Calculated properties

| compound | space group | theory | average volume per atom [Å³ per atom] | observed |
|---|---|---|---|---|
| Li-Ir-In compound Li₂IrIn | F4̄3m, No. 216 | HSE12 | 15.3 | Li2IrIn (Fm-3m): volume 17.01 Å³/atom (diffraction) |